Computed values

Crystal & Space group & System & Functional & Remark & Result & experimental value \\
\hline
orthorhombic La$_{2}$Ti$_{2}$O$_{7}$ & Cmc2$_{1}$, no. 36 & - & DFT (PBEsol) & - & mean atomic volume 12.4 Å³/atom & La2Ti2O7 (P21): volume = 12.65 Å³/atom (diffraction) \\
Ga4SSe2Te3 & - & sheet & DFT (PBE) & doubtful & IP 4.33 eV & - \\